| Compound | Symmetry | System | Method | Remark | Result | lab value |
|---|---|---|---|---|---|---|
| trigonal zinc titanium nitride | P3m1 | - | r2SCAN | - | calculated direct gap Eg^dir 1.62 eV | - |
| SbI4 | P-43m | (221) surface | r²SCAN+rVV10 | perhaps lowered by a distortion | surface formation energy 0.11 J/m^2 | - |
| Nb2MoO8 | Cmm2 | - | HSE06, on the structure from r²SCAN+rVV10, of the electrons alone, at long wavelengths | - | HSE06 birefringence 0.204; n (HSE06) 2.393 | - |
| rhombohedral AgBe₃AlO₅ | R3m | - | r2SCAN | - | K0 202 GPa | - |
| hexagonal Cu₂PdTe₃ (0001) | P6₃/mmc | - | r2SCAN | - | surface formation energy 0.09 J/m^2 | - |
| orthorhombic PbBi₈Se | Imm2 | - | r²SCAN+rVV10 | only rough, in a semimetal | ωp,mid/ωp,max (principal values) 0.49 | - |
| CsAu3 | R-3m | - | rev-vdW-DF2 | - | ΔEf -0.22 eV per atom | - |
| tetragonal tantalum borate | I4₁/amd | - | HSE06 | - | calculated direct gap Eg^dir 5.30 eV; mass per unit volume 8.04 g/cm^3; energy relative to competing phases -56 meV per atom | density 7.86 g/cm³ (behierite) |
| orthorhombic InGa₂SnO₆ (101) | Pnnm | - | r2SCAN | - | ionization potential (IP) 5.67 eV | - |
| tetragonal ScTiRu₂ (101) | P4/mmm | - | PBEsol | - | surface formation energy 2.62 J/m^2 | - |
| rhombohedral NiMnAl₂O₆ (011̄2) | R3 | - | r²SCAN+U | may be polar | surface formation energy 1.66 J/m^2 | - |
| BaC18H | P-6 | - | r2SCAN | - | mean atomic volume 10.0 Å^3/atom | - |
| alpha-magnesium antimonide | - | - | r2SCAN | - | mass per unit volume 4.02 g/cm^3; energy relative to competing phases 23 meV per atom; cohesive energy 2.54 eV per atom | density 4.088 g/cm³ (298 K) |
| monoclinic MnBe₂B₂ (201̄) | C2/m | - | r2SCAN | - | workfunction 3.86 eV | - |
| Pd4ZnAl3 | P4/mmm | - | r2SCAN | - | mean atomic volume 14.1 Å^3/atom | - |
| tetragonal Mg₂SeS | I4̄2d | temperature: 300 | Boltzmann equation in PET-MAD, on a structure that the potential relaxed and DFT didn't | - | directionally averaged lattice contribution to the thermal conductivity at room temperature (MLFF + BTE) 15.00 W/(m K); BTE-calculated κ_latt in the direction of easiest heat flow at room temperature (ML interatomic potential) 15.34 W/(m K); lattice thermal conductivity along the least conductive direction at room temperature (BTE, machine-learned potential) 14.34 W/(m K); max-to-min anisotropy ratio of the phonon thermal conductivity at room temperature from BTE calculations with a machine-learned force field 1.07; mean lattice contribution to the thermal conductivity at room temperature with all elements monoisotopic (Boltzmann equation, machine-learnt potential) 15.84 W/(m K); mean relative phonon linewidth at room temperature (BTE, machine-learning potential) 0.68 % | - |
| trigonal CdNb₆S₈ | P3̄ | - | r2SCAN | - | mass per unit volume 5.63 g/cm^3; energy relative to competing phases 22 meV per atom; cohesive energy 5.39 eV per atom; DOS at the Fermi level 0.29 per eV per atom | - |
| rhombohedral NaSn₂As₂ | R3̄m | - | G0W0@r²SCAN | - | G0W0 electron lifetime at 2 eV 11.9 fs; electron λ_inel (2 eV, G₀W₀) 6.0 nm; electron λ_inel (5 eV, G₀W₀) 1.6 nm; τh at 2 eV (G₀W₀) 3.2 fs; hole λ_inel (2 eV, G₀W₀) 1.6 nm | - |
| monoclinic CuAgP₄ | P2₁/c | - | PBEsol | - | mean atomic volume 16.9 Å^3/atom | - |
| orthorhombic Cd₂AsBr | Pmc2₁ | - | r²SCAN+rVV10 | - | average electron effective mass 0.14 m_e | - |
| tetragonal Ru₂TiGe | P4/mmm | - | r2SCAN | - | mean atomic volume 14.0 Å^3/atom | - |
| orthorhombic PZO | Imma | - | r2SCAN | - | calculated direct gap Eg^dir 2.69 eV | - |
| rock-salt lead telluride | Fm3̄m | - | Boltzmann equation in r²SCAN+rVV10 | - | ratio of coherence conductivity κc to total lattice thermal conductivity κL at room temperature (BTE with the r2SCAN functional) 6.00 %; r2SCAN Boltzmann-transport lattice thermal conductivity anisotropy (highest/lowest direction) at room temperature 1.00; r2SCAN BTE phonon thermal conductivity κph in the direction of poorest heat conduction at room temperature 1.77 W/(m K); mean relative phonon linewidth at room temperature (BTE, r2SCAN) 5.30 %; average lattice thermal conductivity at room temperature from the Boltzmann transport equation with r2SCAN 1.77 W/(m K) | thermal conductivity 2 W/(m K) (300 K) |
| trigonal ScHfInN | P3̄m1 | - | PBEsol | - | calculated VBM–CBM gap 0.00 eV | - |